Calculated properties

We ran DFT (PBEsol) on Cd1 Hg2 Ni1 Pb2(11-20) in R-3m, rhombohedral (4.6 Å thin film) and found that its calculated energy gap is 0.0 eV.

We ran DFT (PBE) on Au1 Pb2 Sn2(100) in Aea2, orthorhombic (13.9 Å thin film) and found that its avg. NN distance rNN is 2.879 angstrom, its slab thickness between the outermost nuclei is 12.81 angstrom and its shortest interatomic distance d_min is 2.733 angstrom.

When a 2D sheet of Ga1 In5 Se2 Te4 is calculated with SCAN, the electron affinity χ is 3.8 eV.

When a (10-10) film of ZnTe (about 11 Å thick, with O for the outermost Te) is calculated with DFT (PBE), the electron affinity χ is 4.5 eV.

When the (100) surface plane of HfGeO₄ (hafnium germanate) in Cmmm, orthorhombic (12.9 Å thin film) is calculated with r2SCAN meta-GGA, the specific surface energy is 1.1 J m⁻².

When Al1 Co1 W1 in P3₁12, trigonal is calculated with DFT (PBEsol), the D(E) averaged from about 0.2 eV below to about 0.2 eV above EF is 0.720 states/eV per atom.

When a neutral Al vacancy defect (Vac(Al)) (site 1 of 3) in Al3 As7 Ga4 in Cm, monoclinic (cell size N_atoms = 28) is calculated with DFT-LDA, the average nearest-neighbor outward relaxation at the defect site is -0.296 angstrom and the largest host-atom relaxation distance is 0.389 angstrom.

We ran DFT (PBE) on ordered In₀.₅Ga₀.₅N(100) in Pmn2₁, orthorhombic (5.1 Å thin film) and found that its E_vac − E_VBM is 5.3 eV.

When hexagonal delafossite ScCuO₂(11-20) (4.8 Å thin film) is calculated with r2SCAN meta-GGA, the electron affinity χ is 1.9 eV.

We ran DFT (PBEsol) on a neutral Ga vacancy defect (Vac(Ga)) (site 1 of 6) in As2 Ga3 Sb1 in P3m1, trigonal (48-atom cell, chemical potentials of the pure elements) and found that its formation energy E_f is 2.9 eV.

When Bi incorporated on the Cd sublattice (Bi(Cd)) in Cd1 K2 Se4 Si1 in I-4, tetragonal (sublattice concentration 1/4) is calculated with DFT (PBE), the a is 7.606 angstrom, the mean dopant–neighbour distance over the 4 closest atoms is 2.939 angstrom and the relative change in volume per atom is 2.144 %.

When the (110) surface plane of CrTaO₄ (chromium(III) tantalate) in I4₁md, tetragonal (7.0 Å thin film) is calculated with r²SCAN+rVV10, the E_vac − E_VBM is 6.8 eV.

We ran DFT (PBEsol) on Al2 Cu1 Ni1 in P4/mmm, tetragonal and found that its D(E) averaged from about 0.2 eV below to about 0.2 eV above EF is 0.224 states/eV per atom and its mean carrier speed at the Fermi energy is 9.241 10⁵ m/s.

We ran rev-vdW-DF2 on a 2D sheet of TlI (thallium monoiodide) in Cmcm, orthorhombic (1L) and found that its electron affinity χ is 2.7 eV. In experiments on TlI (Cmcm), the electron affinity is 3 eV (p-type).

We ran DFT (PBE) on 2H-indium monoarsenide(11-20) (6.6 Å thin film) and found that its electron affinity χ is 4.1 eV. Experimentally, InAs (phase not stated) has an electron affinity of 4.9 eV (vacuum-cleaved surface).

When Pb2SSe in P4/mmm is calculated with DFT (PBE), the heat of formation is -0.5 eV atom⁻¹.

When ordered GaP₀.₈As₀.₂ in Cm, monoclinic is calculated with PBE+D3, the calculated Eg (direct) is 1.622 eV. In experiments on GaP0.8As0.2 (alloy, F-43m), the smallest direct gap is 2.44 eV (polycrystal, 1e+17 carriers per cm³, 300 K, electroreflectance).

We ran DFT (PBEsol) on Co1 Fe1 Nb1 Si1 in F-43m, cubic and found that its D(E) averaged from about 0.2 eV below to about 0.2 eV above EF is 0.320 states/eV per atom, its mean carrier speed at the Fermi energy is 2.607 10⁵ m/s, its spin polarization near the Fermi level is 85.00 %, its maximum local spin moment is 1.112 μB, its modulus of rigidity (Hill average) is 78.81 GPa and its Young's modulus (Voigt–Reuss–Hill average) is 212.9 GPa.

We ran RPBE on the (001) surface of rutile MoO2 in P42/mnm (7.9 Å film) (remark: doubtful: the cells may differ in a second way, such as a distortion that only some of them made, so their differences needn't come from the stated change) and found that its D(E) averaged from about 0.2 eV below to about 0.2 eV above EF is 0.548 states/eV per atom, its spin polarization near the Fermi level is 3.71 % and its maximum local spin moment is 0.119 μB.

We ran WC on C11b tungsten silicide(001) (15.6 Å thin film) and found that its D(E) averaged from about 0.2 eV below to about 0.2 eV above EF is 0.393 states/eV per atom.

When a sheet of In4Te2SeS is calculated with DFT (PBEsol), the E_vac − E_VBM is 5.6 eV.

We ran optB88-vdW on delafossite copper(I) gallium oxide(11-20) (7.4 Å thin film) (remark: doubtful: it includes the strain energy of another functional's geometry) and found that its specific surface energy is 1.2 J m⁻².

We ran DFT-LDA on Al2 As5 B1 In2(010) in Cm, monoclinic (4.0 Å thin film) and found that its specific surface energy is 0.6 J m⁻².

We ran DFT (PBE) on Co incorporated on the Si sublattice (Co(Si)) (next to 2 C) in C1 Si3 in P-4m2, tetragonal (sublattice concentration 1/24) and found that its c lattice constant is 5.173 angstrom, its mean dopant–neighbour distance over the 2 closest atoms is 2.034 angstrom and its relative change in volume per atom is -3.235 %.

We ran PET-MAD-S 1.6 (machine-learned potential) on a neutral Te vacancy defect (Vac(Te)) (site 1 of 2) in S2 Se1 Sn2 Te1 in P1, triclinic (24-atom cell, chemical potentials of the pure elements) (remark: doubtful: it includes the strain energy of another functional's geometry) and found that its formation energy E_f is 0.8 eV.

When Cl incorporated on the O sublattice (Cl(O)) in rutile tin(IV) oxide (sublattice concentration 1/32) is calculated with optB86b-vdW, the calculated maximum gap around the Fermi energy is 0.767 eV and the calculated gap between the highest occupied and lowest unoccupied levels is 0.000 eV. Experiment gives undoped SnO2 (P42/mnm) an optical gap of 3.63 eV (powder, diffuse reflectance).

When a 2D sheet of ordered SnS₀.₅Se₁.₅ in Pm, monoclinic (2-layer stack) is calculated with PBE+D3(BJ), the avg. NN distance rNN is 2.665 angstrom, the vertical height h between the lowest and highest atoms is 9.204 angstrom and the mean interlayer spacing ⟨d⟩ is 5.981 angstrom.

When Pb substituting for Al in wurtzite AlAs in P63mc (5.56% Pb) is calculated with DFT-LDA, the a is 4.016 angstrom, the c lattice constant is 6.571 angstrom, the mean dopant–neighbour distance over the 4 closest atoms is 2.724 angstrom and the relative change in volume per atom is 2.065 %.

When a 2D sheet of NiPS₃ (nickel hexathiohypodiphosphate) in C2/m, monoclinic (1L) is calculated with DFT-LDA (remark: not the ground state; doubtful), the D(E) averaged from about 0.2 eV below to about 0.2 eV above EF is 0.551 states/eV per atom and the spin polarization near the Fermi level is 2.20 %.

When Se incorporated on the Cl sublattice (Se(Cl)) in a sheet of AlCl₃ (aluminium trichloride) (+1% in-plane biaxial strain, 4.17% Se doping) is calculated with DFT-LDA, the E_vac − E_VBM is 7.1 eV.

When P substituting for O (site 2 of 3) in MoO3-II in P21/m (1 in 24) is calculated with HSE06 hybrid DFT (remark: doubtful), the calculated maximum gap around the Fermi energy is 0.643 eV, the total spin magnetic moment of the cell is 0.500 μB and the maximum local spin moment is 0.134 μB. Measurements on undoped MoO3 (α, orthorhombic) find a band gap of 3.0 eV (bulk, approximate value).

We ran LAK on Au incorporated on the Pd sublattice (Au(Pd)) in Pd1 Pt1 Si1 in C2/m, monoclinic (sublattice concentration 1/8) and found that its D(E) averaged from about 0.4 eV below to about 0.4 eV above EF is 0.304 states/eV per atom.